- tetragonal HgMgSi₂P₄ [No. 82]: HSE06 computed energy band gap 2.23 eV
- orthorhombic ordered In₀.₂₅Al₀.₇₅P [No. 25], lattice parameters set to InAl₃As₄ values: HSE06 (remark: without LO-TO splitting) top zone-centre optical mode 391 cm^-1
- BaAlGaB2O7 [R3]: RS-DDH computed energy band gap 8.18 eV
- orthorhombic AlGa₄P₄Sb [No. 44], -2% isotropic strain within the (001) plane: HSE06 (remark: without LO-TO splitting) top zone-centre optical mode 456 cm^-1
- TiNiCuIn [F-43m]: r2SCAN formation energy -0.28 eV atom⁻¹
- rhombohedral CuGeAsTe [No. 160]: r2SCAN computed energy band gap 0.00 eV
- trigonal MoHf₂ [No. 164]: HSE06 cell volume per atom 19.6 Å³ per atom
- cubic AgCu₄Y [No. 216]: PET-OMat-S (machine-learned potential) v_L (polycrystal) 4.110 km s⁻¹, S-wave velocity of the polycrystalline material 1.922 km s⁻¹, Debye temperature derived from elastic moduli 260.2 K [measured: Debye temperature 294 K (calorimetric, relaxation calorimetry)]
- cubic Ag₆SbAsO₈ [No. 195]: r2SCAN (remark: doubtful: the cell and its end members may not have kept one structure) excess enthalpy over a mechanical mixture of P4̄3n Ag₃AsO₄ and P4̄3n Ag₃SbO₄ 4.493 meV atom⁻¹
- Ti3Ru4Cu [R-3m], on the lattice of Ti3Ru4Al: PBEsol electron-phonon resistivity at 300 K 33.6 μΩ cm
- Ni3IrCo4 [C222]: r2SCAN cell volume per atom 11.3 Å³ per atom
- KCuCl2 [R-3m], -1% biaxial strain in the (0001) plane: r2SCAN cell volume per atom 34.9 Å³ per atom
- cubic AlAu [No. 221]: MS2 formation energy -0.30 eV atom⁻¹ [measured: AlAu (β): formation enthalpy -77.4 kJ/mol]
- orthorhombic TlKGeCl₅Br [No. 44], lattice parameters set to RbTlGeCl₅Br values: r2SCAN (remark: without LO-TO splitting) top zone-centre optical mode 304 cm^-1
- monoclinic Pd₃CaSr₂Si₆ [No. 12]: SevenNet-0 (machine-learned potential) cell volume per atom 20.4 Å³ per atom
- trigonal Sc₆O [No. 162], -3% axial strain in the [0001] direction: r2SCAN cell volume per atom 20.6 Å³ per atom
- ScAlO3 [Pmc21]: r2SCAN D_calc 3.958 g/cm³, average nearest-neighbor distance ⟨d_NN⟩ 1.865 Å, cell parameter a 3.256 Å, cell length b 5.678 Å, length of lattice vector c 5.444 Å, mean Sc-site bond distance (CN = 8) 2.263 Å [measured: ScAlO3 (perovskite, Pnma): density 4.28 g/cm³]
- tetragonal ordered Si₀.₂₅Ge₀.₇₅O₂ [No. 81], -2.4% isotropic strain within the (001) plane: rigid-ion Morse (force field) mean biaxial stress (tension positive) -1.925 GPa
- GdCo2Si2 [I4/mmm]: PBEsol+DMFT maximum dynamically screened moment of a d shell in the paramagnetic state 0.135 μ_B, largest instantaneous d-electron local moment 1.376 μ_B, quasiparticle mass renormalization 1.229
- SrCaSn2O6 [Amm2]: PBEsol formation energy -2.29 eV atom⁻¹
- tetragonal ordered AlAs₀.₄Sb₀.₆ [No. 119], -1% isotropic strain within the (001) plane: mBJ computed energy band gap 1.43 eV
- TiAuGa [F-43m], on the lattice of HfAuGa: PBEsol computed energy band gap 0.57 eV
- trigonal Se [P3121], -1% biaxial strain in the (0001) plane: r2SCAN+D3(BJ) cell volume per atom 26.6 Å³ per atom [measured: unstrained Se (P3121): volume 26.10 Å³/atom (diffraction)]
- orthorhombic TaW₃ [No. 40]: EAM (force field) VRH shear modulus G 110.1 GPa, modulus of elasticity (Hill average) 286.7 GPa, VRH Poisson's ratio 0.302, v_L (polycrystal) 4.663 km s⁻¹, S-wave velocity of the polycrystalline material 2.486 km s⁻¹, Debye temperature derived from elastic moduli 321.2 K